Simulation summary

According to PBE+U, Co4Nb2O9 in P-3c1 (remark: of the electrons alone, at long wavelengths) has an index of refraction of 2.40 and an optical birefringence of 0.107.
At the vdW-DF-cx, Reuss's bound, as under hydrostatic pressure level, trippkeite (As$_2$CuO$_4$) shows a bulk modulus B of 30 GPa.
At the AM05 level, triclinic In$_2$O$_{16}$Rb$_2$Te$_6$ in P$\bar{1}$ shows a volume of 17.9 A^3/atom. Experiment gives it a volume of 17.27 Å³/atom (298 K, diffraction).
According to optB86b-vdW, Ti3SiC2 in P63/mmc has a C$_{33}$ of 360 GPa, a C$_{44}$ of 156 GPa and a C$_{66}$ of 141 GPa.
According to revPBE, Cu2SnS3 in Cc has a volume of 21.2 A^3/atom. In the lab, it shows a volume of 20.06 Å³/atom (293 K, diffraction).
At the r2SCAN meta-GGA level, hexagonal Au$_2$Nb in P6/mmm shows a volume of 17.2 A^3/atom. Experiment gives it a volume of 16.69 Å³/atom (diffraction).
At the revTPSS level, tongbaite (C$_2$Cr$_3$) shows a C$_{33}$ of 556 GPa, a C$_{44}$ of 253 GPa and a C$_{66}$ of 268 GPa.
At the DFT (PBEsol) level, tetragonal O$_4$TbV in I4$_1$/amd shows an isotropic modulus of rigidity of 50.7 GPa, a Young's modulus of a randomly oriented polycrystal of 136 GPa, an orientation-averaged Poisson's ratio of 0.339, a C$_{11}$ of 254 GPa, a C$_{12}$ of 49.6 GPa and a C$_{13}$ of 88.0 GPa. Measurements on O4TbV (I41/amd) find a C11 of 240 GPa and a C12 of 55 GPa.
According to PET-OMat (a learned potential that was trained on PBE), at its own relaxed structure and not DFT's, orthorhombic AlPd$_2$ in Pnma has an E$_f$ of -0.83 eV atom⁻¹.
At the rev-vdW-DF2 level, rhombohedral AsSe$_3$Tl$_3$ in R3m shows an E$_f$ of -0.30 eV atom⁻¹.
At the DFT-LDA level, orthorhombic Se$_5$SnSr$_2$ in P2$_1$2$_1$2 shows a lattice parameter a of 11.905 Å, a unit-cell parameter b of 16.160 Å and a c-axis lattice parameter of 8.408 Å. In the lab, Se5SnSr2 (P21212) shows a = 12.057, b = 16.583, c = 8.639 Å (293 K, diffraction, on the paper's own axes).
At the r2SCAN meta-GGA level, InVO4 in Cmcm shows an E$_f$ of -2.25 eV atom⁻¹.
At the DFT (PBE) level, hcp Tb shows a volume of 32.5 A^3/atom. In the lab, Tb (P63/mmc) shows a volume of 32.13 Å³/atom (diffraction).
According to DFT (PBE), B4C in Cm has a bulk modulus B of 238 GPa. Measurements on B4C (R-3m) find a bulk modulus of 255 GPa.
According to B3LYP, ZrB12 in Fm-3m has a volume of 7.8 A^3/atom. In the lab, ZrB12 (Fm-3m) shows a volume of 7.81 Å³/atom (140 K, diffraction).
At the PBE0 level, akimotoite (MgO$_3$Si) shows a bulk modulus B of 213 GPa. When it is measured, the bulk modulus is 210 GPa (akimotoite, isothermal, from P-V-T fit).
At the r²SCAN, harmonic level, Ti2InC in P63/mmc (remark: without LO-TO splitting) shows a top zone-centre optical mode of 632 1/cm.
According to r2SCAN meta-GGA, wurtzite GaN in P6$_3$mc (remark: of the electrons alone, at long wavelengths) has an index of refraction of 2.32 and an optical birefringence of 0.0363. Experimentally, it has a refractive index of 2.5 (wurtzite).
According to r²SCAN+D3, cubic perovskite BaIrO$_3$ has a longitudinal sound speed c$_l$ of 5.45 km s⁻¹, a transverse sound velocity of 2.85 km s⁻¹ and a Debye temperature θ$_D$ of 404 K. When BaIrO3 (3C) is measured, the Debye temperature is 335 K (calorimetric, low-temperature specific heat).
At the r2SCAN meta-GGA level, perovskite KMgF3 in Pm-3m shows a cohesive energy (E$_c$) of 4.61 eV atom⁻¹.
At the DFT (PBEsol) level, monoclinic K$_2$S$_5$Sn$_2$ in C2/c shows a computed band gap E$_g$ of 1.47 eV. As measured, it has a band gap of 2.36 eV (monoclinic).
At the SCAN level, Ru2Si3 in Pbcn shows a lattice parameter a of 11.026 Å, a unit-cell parameter b of 8.905 Å and a c-axis lattice parameter of 5.517 Å. When Ru2Si3 (Pbcn) is measured, a = 10.991, b = 8.905, c = 5.495 Å (diffraction, on the paper's own axes).
At the LAK level, orthorhombic I$_2$Mo in Cmce shows a volume of 38.0 A^3/atom. In experiments on it, the volume is 34.64 Å³/atom (diffraction).
At the CAM-B3LYP level, monoclinic P$_2$Se$_6$Sn$_2$ in P2$_1$/c (on the r2SCAN+rVV10 structure) shows a computed band gap E$_g$ of 4.22 eV. When it is measured, the band gap is 1.73 eV (single crystal).
According to HSE06 hybrid DFT, orthorhombic BaIn$_2$La$_2$Se$_7$ in Pbam (on the r2SCAN+rVV10 structure) has a computed band gap E$_g$ of 1.54 eV.
According to rev-vdW-DF2, monoclinic Se$_3$Zr in P2$_1$/m has a lattice parameter a of 5.421 Å, a unit-cell parameter b of 3.750 Å, a c-axis lattice parameter of 9.464 Å and a lattice angle β of 97.38 °. In experiments on it, a = 5.415, b = 3.753 Å (monoclinic quasi-1D Se3Zr, 300 K, powder XRD, on the paper's own axes).
At the LDA, Reuss's bound, as under hydrostatic pressure level, orthorhombic BrCuSe$_3$ in Pmna shows a bulk modulus B of 19 GPa.
According to HSE06 hybrid DFT, orthorhombic As$_2$BaZn$_2$ has an E$_f$ of -0.81 eV atom⁻¹.
According to BLYP, monoclinic Bi$_3$FeMo$_2$O$_{12}$ in C2/c has a high-frequency dielectric constant of 5.87.
At the DFT (PBEsol) level, tetragonal CoZr$_2$ in I4/mcm shows an E$_f$ of -0.28 eV atom⁻¹. Experiment gives CoZr2 (I4/mcm) a formation enthalpy of -79.19 kJ/mol (298 K, direct synthesis calorimetry).
At the vdW-DF3-opt2 level, FeSi-type CrSi shows a μ$_{spin}$(Cr) of 0.00 μB.
At the vdW-DF-cx level, monoclinic InKSe$_2$ in C2/c shows an E$_f$ of -0.89 eV atom⁻¹.